Simulation summary

We ran DFT (r2SCAN) on Pb7Mn2Si6O21 [R3c] and found that its G is 32 GPa and its E is 81 GPa.

When Ti4V3Co [Im-3m] is calculated with DFT (r2SCAN), the G is 49 GPa and the E is 128 GPa.

We ran DFT (r2SCAN) on a (105)-oriented surface of Y₃GeS₂ [#71] and found that its work function is 2.8 eV.

When SnGeSi4 [P2/m] is calculated with hybrid DFT (HSE06), the calculated E_g (direct) is 0.59 eV.

When ScInO₃ [#148] is calculated with hybrid DFT (HSE06), the calculated E_g (direct) is 5.09 eV.

We ran DFT (r2SCAN) on LiPtAsO₅ [#2] and found that its formation energy is -1.3 eV per atom.

We ran r²SCAN+D4 on a (103)-oriented surface of hafnium monochloride (HfCl) [#129] (remark: perhaps lowered by a distortion) and found that its surface formation energy is 0.2 J/m2.

When IOCl [#148] is calculated with HSE06+D3, the cell volume per atom is 26 Å³/atom.

When selenium monosulfide (SeS) [#129] is calculated with r²SCAN+rVV10, for the best-conducting or the mean polarisation, the lowest plasmon energy for the most conductive or the average polarisation is 3.90 eV.

We ran hybrid DFT (HSE06) on YCo₄Sn₃Sb₉ [#146] and found that its calculated energy gap is 0.2 eV.

When Ba2TaNbO6 [Fm-3m] is calculated with r²SCAN+rVV10, the maximum plasma frequency over all directions is 4.76 eV.

When Te5S [C2] (temperature: 600, bands: hse06, carriers: electrons, doping: 19) is calculated with r²SCAN's bands fitted to HSE06's (with spin-orbit coupling), the bandgap of the input band structure (HSE06 with SOC) is 0.81 eV.

We ran DFT (r2SCAN) on a (100)-oriented surface of BaSiC [#3] and found that its surface formation energy is 0.4 J/m2.

When Gd₂CuTiO₆ [#11] is calculated with r²SCAN, with HSE06's ε∞, the highest phonon frequency at Γ with the non-analytical term correction is 735 cm⁻¹ and the maximum principal refractive index n_max is 2.23.

When Ca₂(O₂)F₂ [#12] is calculated with r²SCAN+rVV10, the formation energy is -3.1 eV per atom.

We ran first-order quasi-harmonic phonons in HSE06 (with r²SCAN's k-mesh correction) on beryllium silicate (Be₂SiO₄) [#122] and found that its mean atomic volume at room temperature from the HSE06 hybrid functional with lattice vibrations included is 8.18 Å³/atom and its fraction of the positive contribution to thermal expansion canceled by modes with negative Grüneisen parameters at room temperature (HSE06) is 2 %. Experiment gives Be2SiO4 (R-3) a volume of 8.82 Å³/atom (diffraction).

When K3BaCoHf4O12 [P3m1] is calculated with r²SCAN+rVV10, the density is 7.17 g/cm³ and the cohesive energy per atom is 6.40 eV per atom.

When a (022̄1)-oriented surface of La₂CuFeO₆ [#148] is calculated with DFT (r2SCAN) (remark: may be polar), the surface formation energy is 1.3 J/m2.

We ran DFT (r2SCAN) on vanadyl phosphate (VO(PO₄)) [#5] and found that its cell volume per atom is 11 Å³/atom. Experimentally, VO(PO4) (Pnma) has a volume of 11.87 Å³/atom (diffraction).

We ran r²SCAN+U on VWO₄ [#12] and found that its cell volume per atom is 13 Å³/atom.

We ran DFT (r2SCAN) on Sc₂Cu₂Si₃ [#63] and found that its cell volume per atom is 15 Å³/atom.

When CaY₇N₈ [#225] (spin-orbit: if heavy) is calculated with anisotropic Eliashberg theory in r²SCAN, the anisotropic Eliashberg T_c (r2SCAN, with any spin-orbit correction) is 0.0 K.

When Bi₂As₂O₅S [#2] is calculated with r²SCAN+D4, the G is 22 GPa and the E is 55 GPa.

We ran hybrid DFT (HSE06) on Mn₅TiO₁₂ [#12] and found that its density is 5.11 g/cm³ and its E_hull (compound itself excluded from the hull) is 14 meV per atom.

When GdTiO₃ [#62] is calculated with DFT (r2SCAN), the calculated energy gap is 0.1 eV.

We ran r²SCAN+rVV10 on the (110) surface of MgGa2SiAs4 [I-4] (remark: may be polar) and found that its surface formation energy is 0.8 J/m2.

We ran Boltzmann equation in r²SCAN+rVV10 on SnONH [#12] (temperature: 300) and found that its average lattice thermal conductivity at room temperature from the Boltzmann transport equation with r2SCAN is 38.00 W/(m K), its κ_lat along the lowest-conductivity axis (T = 300 K, r2SCAN+rVV10) is 11.37 W/(m K), its anisotropy factor κ_lat(max)/κ_lat(min) at room temperature from the BTE with the r2SCAN meta-GGA is 4.62, its mode-averaged phonon linewidth normalized by frequency at room temperature in r2SCAN with van der Waals corrections is 1.0 % and its wave-like tunneling fraction of the lattice thermal conductivity at room temperature from the Boltzmann transport equation with r2SCAN is 0.60 %.

We ran hybrid DFT (HSE06) on Y3Al3V2O12 [Ia-3d] and found that its calculated energy gap is 3.2 eV.

We ran r²SCAN with the gap of HSE06, with independent particles on Hf4Ni4Ga2SbAs [I-4] and found that its film extinction coefficient at 365 nm is 2.51 and its film RI at 365 nm is 3.99.

We ran hybrid DFT (HSE06) on actinium oxyiodide (AcOI) [#129] and found that its calculated energy gap is 4.8 eV.

When strontium hafnate (SrHfO₃) [#62] is calculated with DFT (r2SCAN), the formation energy is -3.7 eV per atom. Experimentally, it has a formation enthalpy of -426.26 kcal/mol (298 K).

We ran DFT (r2SCAN) on Rb₃KBa₄Ti₄Nb₄O₂₄ [#160] and found that its cell volume per atom is 13 Å³/atom.